DFT results

Crystal  Space group  Theory  Remark  Bulk elastic modulus [GPa]  lab value
Sc2SnSe  R-3m  GGA-PBEsol  -  78  -
cubic FeRhCoSi  F4̄3m, cubic  MACE-MPA-0 (machine-learned potential)  doubtful: the cell is unstable against strain in DFT  230  -
monoclinic NbTiCN  P2/m, monoclinic  PET-OMat-S (machine-learned potential)  -  271  -
tetragonal TiAlC₂  P4/mmm, tetragonal  HSE  -  235  -
LiNbOsSn  F-43m  N12  -  184  -
cubic HfOsCoGa  F4̄3m, cubic  HSE  -  218  -
tetragonal VNO₅  P4/nmm, tetragonal  PBEsol+U+D3(BJ)-ATM  -  83  -
Cu2CdGeS3Se  Cm  PET-OMat-S (machine-learned potential)  -  65  -
tetragonal ordered AlP₀.₅As₀.₂₅Sb₀.₂₅  I4̄2m, tetragonal  GGA-PBEsol  -  73  -
rhombohedral V₆Nb  R3̄, rhombohedral  GGA-PBEsol  -  191  -
orthorhombic ordered SrNi₂Si₀.₅Ge₁.₅  Amm2, orthorhombic  GGA-PBEsol  -  82  -
YAg  P63/mmc  GGA-PBEsol  -  64  YAg (Pm-3m): bulk modulus = 70.1 GPa (single crystal, from measured single-crystal elastic constants)
tetragonal Zr₄TiNb₃Ge₄  I4̄2m, tetragonal  GGA-PBEsol  -  153  -
tetragonal SrNiSi  P4/nmm, tetragonal  GGA-PBEsol  -  31  -
TaWCu2  Pm  GGA-PBEsol  -  217  -
orthorhombic ordered Cd₀.₂Hg₀.₈Se₀.₈Te₀.₂  Imm2, orthorhombic  PET-OMat-S (machine-learned potential)  -  40  -
hexagonal Ti₄CuAl₅  P6̄m2, hexagonal  MACE-MPA-0 (machine-learned potential)  -  107  -
monoclinic Ni₂VPO₇  Cm, monoclinic  MACE-MPA-0 (machine-learned potential)  -  128  -
tetragonal RuRh  P4/mmm, tetragonal  PET-OMAD-S (machine-learned potential)  -  299  -
Rb2ZnH4  I4/mmm  AM05  -  17  -
monoclinic ordered CuInS₀.₅Te₁.₅  C2, monoclinic  GGA-PBEsol  -  56  -
TiMoN  P4/nmm  HSE  -  276  -
CaZnO2  P4/mmm  GGA-PBEsol  -  119  -
monoclinic ordered CsAuZnTe₀.₅Se₁.₅  Cm, monoclinic  PET-MAD-S 1.6 (machine-learned potential)  -  20  -